Formula	Space group	System	Theory	Average volume per atom [Å^3/atom]	measured
BaGe3O4	No. 190	-	MACE-MPA-0 (machine-learned potential)	18.7	-
SbO2IF8	No. 14	external pressure of 6 GPa	r²SCAN+D3(BJ)-ATM	11.5	SbO2IF8 (P21/c) at ambient pressure: volume 14.60 Å³/atom (diffraction)